DFT results

DFT (PBEsol) predicts that A15 Mo$_3$Os ((001) in-plane biaxial strain of +2.4%) has a frequency of the lowest Γ-point optical mode (negative values denote imaginary frequencies) of 82.36 cm^-1.

DFT (PBEsol) predicts that ZrPdSn in F$\bar{4}$3m ((111) in-plane biaxial strain of -1.5%) has a volume of 20.6 Å^3/atom. When unstrained ZrPdSn (F-43m) is measured, the volume is 21.05 Å³/atom (diffraction).

MACE-MPA-0 (machine-learned potential) gives CsCl-type AuY a bulk modulus of 83 GPa.

optB88-vdW predicts that Na2TaNbO6 in P4/mmm (-1.5% biaxial strain in the (001) plane) has a theoretical smallest valence-to-conduction band gap at the same k-point of 2.104 eV.

SevenNet-l3i5 (machine-learned potential) predicts that LiMn$_3$Fe$_2$O$_8$ in R3m (at a pressure of 3 GPa) has a volume of 10.7 Å^3/atom.

MACE-MPA-0 (machine-learned potential) predicts that Ca$_2$HfSnO$_6$ in Amm2 has a volume of 13.9 Å^3/atom.

DFT (PBE) gives Ba$_2$ZrTiO$_6$ in Pmm2 ((001) in-plane biaxial strain of +3%) a volume of 14.8 Å^3/atom.

r2SCAN meta-GGA gives LiPd$_2$Sn in Fm$\bar{3}$m a mean density of states in a window of roughly ±0.2 eV centred on E$_F$ of 0.378 states/eV per atom and a mean Fermi speed of 9.166 10⁵ m/s.

HSE06@PBE predicts that In$_2$GaAl$_3$N$_6$ in Cm ((001) in-plane biaxial strain of -0.75%) has a theoretical smallest valence-to-conduction band gap at the same k-point of 2.905 eV.

PET-MAD-S 1.6 (machine-learned potential) gives Ni3Al5 in P4/mmm a volume of 12.8 Å^3/atom.

DFT (PBE) gives IrTe$_2$ in Pnnm a mean density of states in a window of roughly ±0.2 eV centred on E$_F$ of 0.816 states/eV per atom, a modulus of rigidity (Hill average) of 36.96 GPa and an isotropic Young's modulus in the Voigt–Reuss–Hill (VRH) scheme of 99.05 GPa.

MACE-MPA-0+D3(BJ) (machine-learned potential) gives Al4GaInN6 in P3m1 (+0.8% (11-20) biaxial strain) an E$_{strained}$ − E$_{unstrained}$ of 1.506 meV per atom and an avg. in-plane stress (+ = tension) of 2.678 GPa.

PET-MAD-S 1.6 (machine-learned potential) gives Li$_2$BiSbF$_{12}$ in P$\bar{1}$ (remark: without LO-TO splitting) a top zone-centre optical mode of 653 cm^-1.

DFT (PBEsol) predicts that A15 Mo$_3$Ga ((110) in-plane biaxial strain of -1.2%) has a density ρ of 10.15 g/cm³, a nearest-neighbor distance averaged over all atoms of 2.513 Å, a distance from gallium to the closest atom in its first coordination shell of 2.721 Å, a distance from gallium to the furthest atom in its first coordination sphere of 2.765 Å and a strain perpendicular to the (110) plane of 1.006 %.

DFT (PBEsol) gives VInCs4P4 in I222, #23 (remark: doubtful: it includes the strain energy of another functional's geometry) a ΔH$_f$ of -0.42 eV/atom.

HSE06@PBE gives MgZnO$_2$ in Cm (Cm chemical order, 56% hetero-pairs) a theoretical band gap E$_g$ of 3.78 eV. Experimentally, Mg0.5Zn0.5O (alloy) has a band gap of 4.5 eV (film).

MACE-MPA-0 (machine-learned potential) predicts that WTaCSi in R3m has a modulus of rigidity (Hill average) of 55.72 GPa, an isotropic Young's modulus in the Voigt–Reuss–Hill (VRH) scheme of 150.4 GPa, a single-crystal elastic constant C11 of 264.2 GPa, a single-crystal elastic constant C12 of 107.8 GPa, a single-crystal elastic constant C13 of 129.5 GPa and a single-crystal elastic constant C33 of 239.9 GPa.

PBE+D3(BJ) gives Ga$_2$TeSe in R3m a frequency of the lowest Γ-point optical mode (negative values denote imaginary frequencies) of 49.31 cm^-1.

AM05+U predicts that CdZn$_2$Se$_3$ in P3m1 has a volume of 23.9 Å^3/atom.

SevenNet-0 (machine-learned potential) predicts that wurtzite AlN in P63mc (+3% biaxial strain in the (0001) plane) has an E$_{strained}$ − E$_{unstrained}$ of 23.03 meV per atom and an avg. in-plane stress (+ = tension) of 11.06 GPa.

DFT (PBEsol) gives TiCrC$_2$ in R$\bar{3}$m a mean density of states in a window of roughly ±0.2 eV centred on E$_F$ of 0.479 states/eV per atom and a mean Fermi speed of 2.877 10⁵ m/s.

r2SCAN meta-GGA gives Ta$_5$TiC$_6$ in C2/m ((001) in-plane biaxial strain of +1.5%) a volume of 11.2 Å^3/atom.

DFT (PBE) gives Pt in Fm-3m a single-crystal elastic constant C44 of 79.83 GPa, a Voigt-Reuss-Hill Poisson ratio ν$_{VRH}$ of 0.381, a v$_L$ (polycrystal) of 4.083 km/s, a speed of sound (shear waves, polycrystal) of 1.790 km/s and a Debye temperature Θ$_D$ from the average sound velocity of 240.6 K. As measured, it has a C44 of 76 GPa (fcc), a Poisson's ratio of 0.39 (298 K, annealed), a longitudinal speed of sound of 4.15 km/s, a transverse speed of sound of 1.67 km/s (polycrystal, 293 K) and a Debye temperature of 225 K (fcc, 298 K).

RPBE gives GeSi$_3$O$_8$ in Cmmm a theoretical smallest valence-to-conduction band gap at the same k-point of 3.054 eV.